Computed values

Within HSE06@PBE, a Na$_{4}$ZnCdS$_{4}$(0 0 1) slab [I222] (thickness t = 5.4 Å) is found to have a theoretical min. direct gap of 3.230 eV.
The (11-20) surface of TlVC2 [R3m] (3.5 Å film) was studied in LDA, where its theoretical min. direct gap equals 0.408 eV.
a ZrSiC$_{2}$(11$\bar{2}$0) slab [R3m] (thickness t = 9.9 Å) was studied in LDA, where its theoretical min. direct gap equals 0.839 eV.
A sheet of Sn2AsPCl2 [Pm] (2 layers) was studied in SCAN, where its theoretical min. direct gap equals 0.558 eV.
Al$_{6}$As$_{5}$P [P31m] was studied in HSE06, where its theoretical min. direct gap equals 2.528 eV.
Within PBE0@PBE, a Cd$_{2}$ZnSeTe$_{2}$(0 1 0) slab [Imm2] (thickness t = 4.4 Å) is found to have a theoretical min. direct gap of 3.019 eV.
Within PBEsol, a MgZnO$_{2}$(11$\bar{2}$0) slab [P3m1] (thickness t = 6.5 Å) is found to have a theoretical min. direct gap of 2.072 eV. As measured, MgZnO2 (alloy, P63mc) has a band gap of 4.5 eV (film).
A two-dimensional crystal of W$_{2}$S$_{3}$Te [Pmn2$_{1}$] (2-layer-thick film) was studied in r2SCAN+D3(BJ), where its theoretical min. direct gap equals 0.810 eV.